2H-MoTe2 (space group P63/mmc), -1% biaxial strain in the (0001) plane; DFT-LDA; computed min. direct gap: 1.098 eV; vs observed: MoTe2 (P63/mmc): smallest direct gap 1.06 eV (roughly, as the A exciton's energy, at an unstated temperature, by spectroscopic ellipsometry, on exfoliated multilayer flakes)
HfNbGe2Si2 (space group C2), +1% [010] uniaxial strain, lateral dimensions fixed; PET-OMat-S (machine-learned potential); E_strained − E_unstrained: 1.103 meV atom⁻¹; uniaxial stress (tension positive): 2.110 GPa
Na6ZnSn2 (space group C2/m), under biaxial strain of +2.4% in the (010) plane; PET-OMat-S (machine-learned potential); E_strained − E_unstrained: 3.352 meV atom⁻¹; mean in-plane stress σ∥ (positive = tensile): 0.753 GPa
Zr3Bi (space group P6_3/mmc); r2SCAN meta-GGA; D(E) averaged from about 0.2 eV below to about 0.2 eV above EF: 1.190 states/eV per atom